[DFT (r2SCAN)] Y3O2 (space group P63/mmc): formation energy = -2.50 eV per atom
[DFT (PBEsol)] (0001) intermetallic Sc3WRe5 surface (space group R-3m): surface energy = 2.81 J/m²
[DFT (r2SCAN)] VAlSiO6 (space group I-42d): bulk modulus = 62 GPa
[DFT (r2SCAN)] Ge5Sb2Te5 (space group P3m1): bulk modulus = 29 GPa
[DFT (r2SCAN)] AlCuCs2Cl5F (space group P-1): shear modulus = 4 GPa, Young's modulus = 9 GPa
[DFT (r2SCAN)] BiScO2 (space group R-3m): volume = 15.9 Å³ per atom
[HSEsol] magnesium selenide (space group P63/mmc): formation energy = -1.38 eV per atom; vs measured: MgSe (Fm-3m): formation enthalpy = -293 kJ/mol (powder, tabulated experimental enthalpy)
[r2SCAN+rVV10] rubidium thorium phosphide RbTh2P3 (space group P-3m1): magnetic moment = 0.00 μB per atom
[DFT (r2SCAN)] tantalum gold sulfide Ta14AuS2 (space group I4/mmm): density = 14.98 g/cm³, energy above competing phases = 124 meV/atom, cohesive energy = 7.27 eV/atom, states at Fermi level = 0.89 per eV per atom
[DFT (r2SCAN)] Co3Ru3In2Al4 (space group P4/mmm): bulk modulus = 175 GPa
[DFT (r2SCAN)] Ba3KSiS3 (space group I-43m): density = 3.61 g/cm³, energy above competing phases = 78 meV/atom, cohesive energy = 4.33 eV/atom
[hybrid DFT (HSE06)] Sr2La2O5 (space group R-3m): computed band gap = 5.05 eV
[DFT (r2SCAN)] Sn2Cu2Co3Hf3Sc2Sb3 (space group R3m): shear modulus = 80 GPa, Young's modulus = 197 GPa
[DFT (r2SCAN)] BaLaAlHfO6 (space group R3): volume = 12.7 Å³ per atom
[DFT (r2SCAN)] magnesium zinc gallium selenide Mg8Zn3GaSe12 (space group Cm), (31-3)-oriented surface: surface energy = 0.46 J/m²
[DFT (r2SCAN)] ZrRuSb (space group F-43m): magnetic moment = 0.00 μB per atom
[DFT (r2SCAN)] (011) intermetallic YZrPt2 surface (space group Amm2): surface energy = 1.50 J/m²
[DFT (r2SCAN)] cobalt palladium nitride CoPdN (space group P4/mmm): volume = 10.6 Å³ per atom
[DFT (r2SCAN)] intermetallic NaPdIn2Pb2 (space group Cmcm): magnetic moment = 0.00 μB per atom
[the study of doping limits (r2SCAN+rVV10, against HSE06's band edges)] ScGeS3 (space group R-3): p-type doping limit above the valence-band top = 0.74 eV
[DFT (r2SCAN)] intermetallic SrPtAl4 (space group Pmma): volume = 20.0 Å³ per atom
[DFT (r2SCAN)] potassium rhodium oxide KRh3O6 (space group P-6m2) (remark: the magnetic order is undecided): largest atomic moment = 0.15 μB, magnetisation = 0.06 T, size of the spin polarisation at Fermi level = 41 %
[DFT (r2SCAN)] niobium silicide Nb2Si (space group I4/mcm): computed band gap = 0.00 eV
[DFT (PBEsol)] SmPd2Pb (space group Pmma) (remark: 4f moments left out): magnetic moment = 0.00 μB per atom